Calculated properties

With PBEsol, we obtain for Mg3BN3 (space group P4/mmm) (+1% biaxial strain in the (001) plane) a cell volume per atom of 11 Å³ per atom. Experiment gives unstrained Mg3BN3 (P63/mmc) a volume of 12.46 Å³/atom (diffraction).
Calculations on A15 Cr3Si (-2% (111) biaxial strain) with HSE06 yield a cell volume per atom of 11 Å³ per atom. In experiments on unstrained Cr3Si (Pm-3n), the volume is 11.81 Å³/atom (diffraction).
Calculations on ZrAgGa2 (space group P4/mmm) (at 6 GPa) with r2SCAN yield a cell volume per atom of 17 Å³ per atom.
Calculations on TiNbWAl9 (space group No. 42) with PBEsol yield a cell volume per atom of 15 Å³ per atom.
With MACE-MPA-0 (machine-learned potential), we obtain for YBi3O4Se2 (space group No. 38) a cell volume per atom of 19 Å³ per atom.
With HSE06, we obtain for Sr3GeO5 (space group No. 215) (at 15 gigapascals) a cell volume per atom of 15 Å³ per atom.
Calculations on Br3F (space group No. 36) with rVV10 yield a cell volume per atom of 27 Å³ per atom.
Calculations on Mg4HgO5 (space group No. 87) with r2SCAN yield a cell volume per atom of 10 Å³ per atom.
With r²SCAN+rVV10, we obtain for KLuIn2Br6 (space group No. 146) (remark: doubtful: it relaxed to a cell whose proportions differ from the given one's by over 8%) a cell volume per atom of 35 Å³ per atom.
Calculations on BeLiAgGeS4 (space group No. 82) with PBEsol yield a cell volume per atom of 19 Å³ per atom.
Calculations on LiYSe2 (space group I41/amd) with HSEsol+SOC yield a cell volume per atom of 23 Å³ per atom.
Calculations on Zr6MoW3 (space group Amm2) with r2SCAN yield a cell volume per atom of 20 Å³ per atom.
Calculations on In3Se2SF3 (space group No. 155) with PBEsol yield a cell volume per atom of 18 Å³ per atom.
Calculations on cubic Nb3Sn (-1% [111] uniaxial strain) with HSE06 yield a cell volume per atom of 19 Å³ per atom. When unstrained Nb3Sn (Pm-3n) is measured, the volume is 18.42 Å³/atom (diffraction).
Calculations on Na2LiInBr2Cl4 (space group P1) (+0.8% uniaxial strain along [100]) with r2SCAN yield a cell volume per atom of 27 Å³ per atom.
Calculations on HfNbCN (space group No. 160) with LDA yield a cell volume per atom of 11 Å³ per atom.
Calculations on Sc2O2S (space group P-3m1) with PBEsol yield a cell volume per atom of 13 Å³ per atom. In the lab, Sc2O2S (P63/mmc) shows a volume of 13.43 Å³/atom (diffraction).
Calculations on ZrNbTa2Ge2 (space group No. 99) with PET-OMAD-S (machine-learned potential) yield a cell volume per atom of 18 Å³ per atom.
Calculations on Pb2SeTe (space group R-3m) with PBEsol yield a cell volume per atom of 31 Å³ per atom.
Calculations on In2Ga5P7 (space group No. 160) with HSE06 yield a cell volume per atom of 22 Å³ per atom.
Calculations on Au2Ag (space group No. 71) with BEEF-vdW yield a cell volume per atom of 19 Å³ per atom.
With PBEsol, we obtain for ZrFe4Pd (space group F-43m) a cell volume per atom of 13 Å³ per atom.
Calculations on SrCaO2 (space group No. 123) (3/3 SL) with PET-MAD-S 1.6 (machine-learned potential) yield a cell volume per atom of 16 Å³ per atom.
Calculations on InAl4Sb5 (space group I-4) with PBEsol yield a cell volume per atom of 30 Å³ per atom.